Within PET-OMAD-S (machine-learned potential), CuAlAsBr (I212121) (+0.8% biaxial strain in the (001) plane) is found to have a cell volume per atom of 23.3 Å³ per atom.

Within DFT (PBEsol), Fe2P-type BaCl2 (-2% uniaxial strain along [0001]) is found to have a cell volume per atom of 28.2 Å³ per atom. Experimentally, unstrained BaCl2 (Fm-3m) has a volume of 32.95 Å³/atom (diffraction).

Within PBE+D3, AgIn (Pm-3m) is found to have a cell volume per atom of 21.0 Å³ per atom.

ZrS2 (P-3m1) was studied in rev-vdW-DF2, where its cell volume per atom equals 22.5 Å³ per atom.